We ran PET-OMAD-S (machine-learned potential) on PdAu4Cu3Sn4 (C2/m) (-0.8% uniaxial strain along [010]) and found that its average volume per atom is 17.9 Å^3/atom. We ran PET-OMat-S (machine-learned potential) on M'-yttrium tantalate (P2/c) (-1.2% equibiaxial strain in (001)) and found that its average volume per atom is 12.4 Å^3/atom. In experiments on unstrained YTaO4 (P2/c), the volume is 12.22 Å³/atom (diffraction).